C3H3F3NNaO3S (Pnma): calculated and measured properties

### Volume
| source | value | notes |
|---|---|---|
| r2SCAN+rVV10 | 11.94 Å³/atom | calculated |
| experiment | 12.63 Å³/atom | 173 K, diffraction |